Calculated properties

Compound & Symmetry & System & Method & Remark & Result & measured \\
\hline
Mn₄SiV₃ & #166 & niobium at the vanadium position (Nb_{V}) (8-fold site), 1 out of 12 & SOGGA & - & DOS within ~0.4 eV of EF 0.661 states/eV per atom; near-EF spin polarization -25.83 %; total spin magnetic moment of the cell 3.813 Bohr magnetons; largest local spin magnetic moment μ_spin 0.567 Bohr magnetons & - \\
(100) Cd₅S₂Se₃ surface & #119 & 4.2 Å slab & PET-OMAD-S+D3(BJ) (machine-learned potential) & - & surface energy 0.52 J m⁻² & - \\
Ag₃S₈Ti₃ & #166 & neutral titanium antisite on the silver site (Ti_{Ag}) (4-fold site), 28-site supercell & DFT (r2SCAN) & - & DOS within ~0.4 eV of EF 0.446 states/eV per atom & - \\
Mg₂N₄SiTi & #31 & - & DFT-LDA & doubtful: it includes the strain energy of another functional's geometry & heat of formation -1.45 eV per atom & - \\
(10-11) Ir₄Ru surface & #166 & 9.3 Å slab & r2SCAN+SOC & - & DOS within ~0.2 eV of EF 1.114 states/eV per atom & - \\
YSc2WHf3N8 & C2/m & - & MACE-MPA-0 (machine-learned potential) & - & bulk elastic modulus 205 GPa & - \\
TaMo2Se2Te4 & P3m1 & - & r2SCAN+rVV10 & - & DOS within ~0.4 eV of EF 0.457 states/eV per atom & - \\
MgZn5Te6 & P3m1 & As substituting for Te (site 5 of 6), 1 in 18 & PBEsol+D3(BJ) & doubtful: it includes the strain energy of another functional's geometry & energy of substitution 1.22 eV & - \\
Fe₃Pt₂ & #139 & - & PBEsol+DMFT & - & largest long-lived d-shell local moment in the paramagnetic state 2.725 Bohr magnetons; instantaneous d-shell moment (maximum over sites) 2.904 Bohr magnetons & - \\
Cu₂NiRh & #119 & - & PET-OMat-S (machine-learned potential) & without LO-TO splitting & highest-frequency Γ mode without LO–TO splitting 255 1/cm & - \\
SrCaAg4Ge2S8 & P222 & - & DFT-LDA & - & volume 20.5 Å³/atom & - \\
(111) Ir₃Ru surface & #221 & 11.0 Å slab & DFT-LDA & doubtful: it includes the strain energy of another functional's geometry & surface energy 3.00 J m⁻² & - \\
Cd6Se4TeS & C222 & - & EV93 & doubtful & relative permittivity εr (electronic contribution, averaged over directions) 6.340; directionally averaged long-wavelength refractive index 2.518 & - \\
(010) NbO₄Y surface & #13 & 5.4 Å slab & BLYP & - & computed VBM–CBM gap 3.97 eV & bulk NbO4Y (monoclinic fergusonite, C2/c): band gap = 4.56 eV (powder, 300 K, diffuse reflectance) \\
Hf₃PtS₈ & #12 & arsenic at the sulfur position (As_{S}) (site 3 of 4), 1 out of 24 & DFT-LDA & - & computed widest gap in the density of states around EF 0.424 eV; computed energy gap between occupied and unoccupied states 0.000 eV & - \\
Co₂Ni₃Pt₂ & #12 & - & PET-OMat-S (machine-learned potential) & without LO-TO splitting & highest-frequency Γ mode without LO–TO splitting 242 1/cm & - \\
(010) I₅InTl₄ surface & #71 & 13.7 Å slab & r2SCAN+rVV10 & - & electron affinity χ 2.67 eV & - \\
AlIrW₆ & #200 & tin at the aluminum position (Sn_{Al}), 1 out of 4 & SCAN & doubtful: it includes the strain energy of another functional's geometry & energy of substitution 1.79 eV & - \\
Ga10Al6PSe13S2 & P3m1 & far pair & DFT-LDA & - & largest local spin magnetic moment μ_spin 0.011 Bohr magnetons & - \\
HfIrSb & #111 & - & vdW-DF3-opt2 & - & DOS within ~0.4 eV of EF 0.349 states/eV per atom & - \\
BiPt₂Se₃ & #166 & indium at the bismuth position (In_{Bi}), 1 out of 4 & DFT-LDA & doubtful: it includes the strain energy of another functional's geometry & energy of substitution -0.47 eV & - \\
Au₂PRbSe₄ & #23 & - & hybrid DFT (HSE06) & - & heat of formation -0.44 eV per atom & - \\
Ga₃IrScSn₂Y₂ & #38 & - & PET-MAD-S 1.6 (machine-learned potential) & - & modulus of rigidity (Hill average) 43.17 GPa; Hill-averaged Young's modulus 108.6 GPa; highest Gamma-point phonon wavenumber of the calculated cell 224.2 1/cm; Poisson's ratio (Hill) 0.258; longitudinal wave velocity of the polycrystalline aggregate 4.185 km s⁻¹; polycrystalline transverse sound velocity 2.391 km s⁻¹ & - \\
CdMg₃Se₃Te₃Zn₂ & #8 & - & PET-MAD-S 1.6 (machine-learned potential) & - & volume 28.6 Å³/atom & - \\
HfS₂ & #166 & 2D form, 1L & DFT-LDA & - & computed direct gap Eg,dir 1.925 eV & - \\
scheelite-type BaO₄W & #88 & gadolinium at the barium position (Gd_{Ba}), 12.5% Gd doping & DFT (PBEsol) & doubtful & total spin magnetic moment of the cell 7.333 Bohr magnetons; largest local spin magnetic moment μ_spin 6.713 Bohr magnetons & - \\
rocksalt PbPo & - & neutral lead vacancy defect (Vac_{Pb}), 32-atom host supercell, Po-rich regime & BEEF-vdW & doubtful: it includes the strain energy of another functional's geometry & formation enthalpy 1.37 eV & - \\
In₃Se₄ & #166 & nickel at the indium position (Ni_{In}) (3-fold site), 1 out of 12 & hybrid DFT (HSE06) & - & largest local spin magnetic moment μ_spin 1.498 Bohr magnetons & - \\
La4Ti3O12 & R-3 & Te substituting for Ti (site 1 of 2), 1 in 6 & DFT (PBEsol) & - & computed energy gap between occupied and unoccupied states 1.404 eV & - \\
NbRu₄Ti₃ & #123 & neutral titanium vacancy defect (Vac_{Ti}) (site 1 of 2), vs. pure elements, 32 atoms/cell & PET-OMat-S (machine-learned potential) & - & formation enthalpy 3.27 eV & - \\
Al₅AsN₂Sb₂ & #44 & - & DFT (r2SCAN) & - & heat of formation -0.49 eV per atom & - \\
ScPt4Au & F-43m & - & DFT (r2SCAN) & - & DOS within ~0.4 eV of EF 0.543 states/eV per atom; modulus of rigidity (Hill average) 76.01 GPa; Hill-averaged Young's modulus 202.7 GPa; c11 280.0 GPa; c12 164.3 GPa; c44 91.23 GPa & - \\